Calculated properties

Crystal & Symmetry & System & expt. & Theory & Remark & Result \\
\hline
KRbTe & F-43m & - & - & rSCAN & - & cell volume per atom 48.9 A^3/atom \\
Ruddlesden-Popper strontium orthotitanate & - & -1.5% strain along [001], no Poisson relaxation & unstrained Sr2TiO4 (I4/mmm): band gap 3.52 eV (powder, 295 K, diffuse reflectance) & PBE0 & - & theoretical electronic band gap 4.24 eV \\
Heusler MgNi2In & Fm-3m & - & - & PET-OMAD-S (machine-learned potential) & - & cell volume per atom 14.2 A^3/atom \\
MoP & P-6m2 & at 2 GPa & MoP (hexagonal WC-type, P-6m2) at ambient pressure: Debye temperature 573 K (single crystal, calorimetric, specific heat) & PBEsol & - & elastic Debye temperature θ$_D$ 610.4 K \\
α-germanium telluride & - & +3% biaxial strain parallel to (11-20) & unstrained GeTe (R3m): shear modulus 23.4 GPa (ultrasonic pulse-echo time of flight), Young's modulus 50.9 GPa (resonant ultrasound spectroscopy at room temperature), Poisson's ratio 0.27 (resonant ultrasound spectroscopy at room temperature), longitudinal speed of sound 3.3 km/s (polycrystal, resonant ultrasound spectroscopy) & PBEsol & - & G$_{VRH}$ 24.95 GPa; isotropic Young's modulus in the Voigt–Reuss–Hill (VRH) scheme 59.65 GPa; energy relative to the unstrained structure 12.94 meV/atom; avg. in-plane stress (+ = tension) 2.407 GPa; isotropic Poisson ratio (VRH) 0.196; isotropic aggregate V$_P$ 3.296 km/s \\
ZrMoN$_2$ & P4/nmm & - & - & PBEsol & without LO-TO splitting & highest optical phonon frequency at Γ 572 cm-1 \\
InAg$_2$Au & P-3m1 & - & - & PBEsol+D3(BJ) & - & cell volume per atom 17.4 A^3/atom \\
rutile germanium dioxide & P4$_2$/mnm & +0.5% biaxial strain parallel to (001) & unstrained GeO2 (P42/mnm): a = 4.396 Å (298 K, X-ray powder diffraction); unstrained GeO2 (tetragonal, P42/mnm): density 6.3 g/cm³ & PBEsol & - & lattice constant a 4.444 angstrom; unit-cell parameter c 2.874 angstrom; crystal density 6.122 g/cm3; average nearest-neighbor distance 1.882 angstrom; shortest O nearest-neighbour distance 1.882 angstrom; longest center-to-vertex distance in the O coordination polyhedron 1.927 angstrom \\
aluminum arsenide & - & ε_[110] = +1.5%, uniaxial & - & SevenNet-l3i5 (machine-learned potential) & - & energy relative to the unstrained structure 1.377 meV/atom; σ (uniaxial, tension positive) 1.251 GPa \\
YInSc$_2$N$_4$ & R-3m & - & - & PET-OMAD-S (machine-learned potential) & - & cell volume per atom 12.3 A^3/atom \\
NbHf$_3$C$_4$ & Pm-3m & - & - & LDA & - & K$_0$ 285 GPa \\
rhombohedral aluminum carbide & - & external pressure of 2 GPa & - & PET-OMat-S (machine-learned potential) & - & average lattice thermal conductivity at room temperature 25.12 W/m-K; lattice thermal conductivity perpendicular to the c axis at room temperature 26.87 W/m-K; c-axis component of the lattice thermal conductivity tensor at room temperature 21.62 W/m-K; direction-averaged lattice contribution to the thermal conductivity at room temperature with every element isotopically pure 25.17 W/m-K \\
hcp Hf & P63/mmc & +4.5% shear strain between [0001] and [11-20] & - & r²SCAN & - & softest optical mode frequency at q = 0 (negative if unstable) 77.84 cm-1 \\
rock-salt LaS & Fm-3m & -0.8% biaxial strain in the (001) plane & unstrained LaS (Fm-3m): resistivity 25 μΩ cm (295 K); unstrained LaS (NaCl type, Fm-3m): resistivity 30 μΩ cm & r²SCAN & - & softest optical mode frequency at q = 0 (negative if unstable) 256.3 cm-1; 300 K lattice-scattering resistivity in the basal plane 16.82 uOhm cm; ρ$_c$ (phonon-limited, 300 K) 18.02 uOhm cm; electron-phonon coupling constant λ 0.427; electronic mean free path ℓ at room temperature 6.839 nm \\
VTa & Pm-3m & - & - & PBE & - & cell volume per atom 16.0 A^3/atom \\
lithium & Im-3m & -1.5% biaxial strain parallel to (001) & unstrained Li (Im-3m): plasma energy 6.4 eV (by fitting optical data), plasma energy 6.4 eV (Drude fit to optical data) & r²SCAN & - & density of states within about 0.2 eV of the Fermi energy 0.439 states/eV per atom; Fermi velocity averaged over the Fermi surface 9.278 10⁵ m/s; direction-averaged Drude plasma frequency 6.970 eV; unscreened plasma energy in the basal plane 6.983 eV; bare c-axis plasma frequency ω$_p$,c 6.944 eV; mean ρ$_0$ × λ over crystal directions 9.634 10⁻¹⁶ Ω m² \\